Computed values

* Ra2BiNbO6 (space group R-3, #148): HSE06 computed band gap E_g 3.36 eV
* Pb2Ta2O7 (space group Ima2): HSE06 computed band gap E_g 3.68 eV
* RbZn4As3 (space group P4/mmm, #123): HSE06 computed band gap E_g 0.69 eV [measured: band gap 0.58 eV (polycrystal, Arrhenius fit of intrinsic resistivity above 595 K)]
* LiCrTe2 (space group P-3m1, #164): r2SCAN+rVV10 computed band gap E_g 0.54 eV
* HgBrF (space group Pmmn, #59): DD-r2SCANH with spin-orbit coupling computed band gap E_g 2.91 eV
* ordered GeTe0.5Se0.5 (space group P63mc, #186): r2SCAN+rVV10 computed band gap E_g 0.16 eV
* Cs3Pb2F7 (space group Cmc21, #36): HSE06 computed band gap E_g 5.05 eV
* Ba2H2BrF (space group P3m1): r2SCAN+rVV10 computed band gap E_g 3.58 eV
* LaPt6B2 (space group P6/mmm, #191): r2SCAN computed band gap E_g 0.00 eV
* CsPdSn (space group P21/m, #11): r2SCAN computed band gap E_g 0.00 eV
* Li2(BF4)F (space group P-1, #2): r2SCAN computed band gap E_g 8.29 eV
* Li3Al2Ta3O12 (space group R3, #146): HSE06 computed band gap E_g 5.48 eV
* Sb2O3 (space group Pccn): DD-RSH-CAM with spin-orbit coupling computed band gap E_g 3.84 eV [measured: optical gap 3.3 eV (orthorhombic)]
* BaCaP (space group Pnma, #62): LDA computed band gap E_g 0.00 eV
* CoSc(BO3)2 (space group P21/c, #14): HSE06 computed band gap E_g 3.40 eV
* CaLuPd2 (space group Fm-3m, #225): PBEsol computed band gap E_g 0.00 eV